Computed values

[HSE06] inverse spinel NiFe2O4 in #74 (remark: without LO-TO splitting): highest phonon wavenumber at q = 0 (without LO–TO splitting) = 716 cm^-1; vs measured: NiFe2O4 (spinel, Fd-3m): highest zone-centre phonon = 700 cm⁻¹ (powder, Raman)